Calculated properties

We ran EAM (force field) on FeCoPtNi intermetallic in P2/m and found that its cell volume per atom is 11.6 A^3/atom.
We ran r2SCAN meta-GGA on Al2BaGeO6 in R-3 and found that its cell volume per atom is 13.1 A^3/atom.
We ran vdW-DF-cx on the strontium niobium sulfide SrNb2S6 in P-31m and found that its cell volume per atom is 23.9 A^3/atom.
We ran PET-OMat-S+D3(BJ) (machine-learned potential) on C14H4S12 in P-1 (at 2 gigapascals) and found that its cell volume per atom is 13.3 A^3/atom. As measured, C14H4S12 (P-1) at ambient pressure has a volume of 15.67 Å³/atom (292 K, diffraction).
We ran WC on BaB2HfO6 in R-3 and found that its cell volume per atom is 12.9 A^3/atom. Experimentally, BaB2HfO6 (R3c) has a volume of 13.00 Å³/atom (295 K, diffraction).
When AlScPAs in I41md is calculated with r2SCAN meta-GGA, the cell volume per atom is 18.7 A^3/atom.
When Cs3TaSe4 in I-42m is calculated with HSEsol, the cell volume per atom is 49.3 A^3/atom.
When the magnesium cobalt bismuth oxide MgCo2BiO6 in R3 (at 8 gigapascals) is calculated with r2SCAN meta-GGA, the cell volume per atom is 9.7 A^3/atom.